Computed values

r²SCAN+rVV10 gives SnCaN2 (space group R-3m) a V/N of 13.0 Å^3/atom. HSE06 hybrid DFT predicts that CuAgLi2F6 (space group R-3) has a V/N of 12.6 Å^3/atom. r2SCAN meta-GGA predicts that CdYCsTe3 (space group R3m) has a V/N of 38.5 Å^3/atom. r2SCAN meta-GGA gives Ir2EuSi2 (space group I4/mmm) a V/N of 17.1 Å^3/atom. In the lab, it shows a volume of 16.78 Å³/atom (diffraction). r²SCAN+rVV10 gives Cu3BeI5 (space group C222) a V/N of 28.1 Å^3/atom. r2SCAN meta-GGA predicts that Ni3Cl8 (space group P-3m1) has a V/N of 23.1 Å^3/atom. r2SCAN meta-GGA predicts that CrSmSe3 (space group Pnma) has a V/N of 21.6 Å^3/atom. HSE06 hybrid DFT predicts that Pb3Cl5F (space group Imm2) has a V/N of 28.4 Å^3/atom. r2SCAN meta-GGA predicts that LaBC5 (space group Amm2) has a V/N of 11.0 Å^3/atom. r²SCAN+rVV10 gives ellisite (Tl3AsS3) a V/N of 26.9 Å^3/atom. In the lab, it shows a volume of 26.41 Å³/atom (diffraction). r2SCAN meta-GGA predicts that ScAlO3 (space group R3c) has a V/N of 9.8 Å^3/atom. When ScAlO3 (Pnma) is measured, the volume is 9.30 Å³/atom (283 K, diffraction). r2SCAN meta-GGA gives Zr2Mn3Co3Ir2 (space group R-3m) a V/N of 14.6 Å^3/atom. r²SCAN+rVV10 gives LaCa4Sb4 (space group P6322) a V/N of 30.8 Å^3/atom. r²SCANh gives NbCuK2Se4 (space group Fddd) a V/N of 29.5 Å^3/atom. r2SCAN meta-GGA gives Al2RaO4 (space group I-4) a V/N of 16.7 Å^3/atom. DFT (PBE) gives Rb2LaUSe4 (space group P2/m) a V/N of 33.5 Å^3/atom.